When AgVS2 [P63/mmc] is calculated with DFT-PBEsol, the cell volume per atom is 16.4 Å^3/atom.

We ran DFT-HSE06 on SrCuO2 [Cmcm] (-2% uniaxial strain along [010]) and found that its cell volume per atom is 13.8 Å^3/atom.

When TmMn2Ge2 [I4/mmm] is calculated with DFT-r2SCAN (remark: doubtful), the cell volume per atom is 18.5 Å^3/atom.

We ran MACE-MPA-0 (machine-learned potential) on Sr$_2$Ta$_3$O$_8$ [C2/m] and found that its cell volume per atom is 14.5 Å^3/atom.

We ran DFT-r2SCAN on Ni$_3$PdPt$_4$Pb$_4$ [I4mm] (biaxial ε$_∥$ = +3%, (100) plane) and found that its cell volume per atom is 18.0 Å^3/atom.

We ran DFT-PBEsol on Au$_2$In$_4$Sn [I4mm] (uniaxial [001] strain of -1.2%) and found that its cell volume per atom is 22.6 Å^3/atom.

Experimentally, KCu3S2 (C2/m) has a volume of 18.23 Å³/atom (diffraction). When KCu3S2 [R-3m] is calculated with optB88-vdW, the cell volume per atom is 18.6 Å^3/atom.

When LaMgBi2 [I4/mmm] is calculated with DFT-PBEsol, the cell volume per atom is 29.1 Å^3/atom.

When In3P2As [I4/mmm] is calculated with AM05, the cell volume per atom is 21.1 Å^3/atom.

Experiment gives SrRuO3 (Pnma) a volume of 12.08 Å³/atom (diffraction). When cubic SrRuO3 [Pm-3m] is calculated with MACE-MPA-0 (machine-learned potential), the cell volume per atom is 12.6 Å^3/atom.

We ran DFT (LDA) on Cd$_2$Ta$_3$O$_8$ [C2/m] and found that its cell volume per atom is 12.8 Å^3/atom.

Experimentally, CdGeO3 (C2/c) has a volume of 12.98 Å³/atom (diffraction). We ran DFT (LDA) on CdGeO3 [R-3c] and found that its cell volume per atom is 10.2 Å^3/atom.

We ran SOGGA11 on Zr$_2$FeAl$_3$ [P6$_3$/mmc] (remark: not the ground state) and found that its cell volume per atom is 17.0 Å^3/atom.

When ordered SrZr$_{0.5}$Hf$_{0.5}$O$_3$ [P2$_1$/c] is calculated with DFT-PBEsol, the cell volume per atom is 13.6 Å^3/atom.

We ran SevenNet-l3i5 (machine-learned potential) on Ca$_3$Ag$_4$In$_2$ [C2/m] (uniaxial [100] strain of +1.2%) and found that its cell volume per atom is 25.0 Å^3/atom.

When PdSe5 [C2/m] is calculated with DFT-PBEsol, the cell volume per atom is 21.4 Å^3/atom.